First-principles data

NaLiS (P4/nmm) by r2SCAN meta-GGA → average volume per atom 17.4 A^3/atom
zirconium niobium selenide (ZrNbSe4) (P2/m) by optB86b-vdW → average volume per atom 23.1 A^3/atom
CaFeO3 (Imma) by r2SCAN+U → average volume per atom 10.7 A^3/atom
palladium lead germanide (Pd2Pb2Ge) (Cm) by r2SCAN meta-GGA → average volume per atom 21.6 A^3/atom
lead magnesium titanium oxide (Pb3Mg4TiO12) (Pbca) by r2SCAN+rVV10 → average volume per atom 11.9 A^3/atom
Pr3ZnPO4 (P-3m1) by r2SCAN meta-GGA → average volume per atom 16.9 A^3/atom
PbSnO2 (P4mm) by r2SCAN+rVV10 → average volume per atom 18.4 A^3/atom
gallium hafnium nitride (GaHf11N12) (R3m) by DFT (PBEsol) → average volume per atom 11.5 A^3/atom
calcium lanthanum silicide (CaLaSi) (P63/mmc) by r2SCAN meta-GGA → average volume per atom 26.9 A^3/atom
Ra2Pt2SiP (P21) by r2SCAN meta-GGA → average volume per atom 26.8 A^3/atom
rhombohedral LaGaO3 (R-3c) by r2SCAN meta-GGA → average volume per atom 11.8 A^3/atom [measured: volume 11.91 Å³/atom (diffraction)]
intermetallic HfPd2Au (I4/mmm) by r2SCAN meta-GGA → average volume per atom 16.5 A^3/atom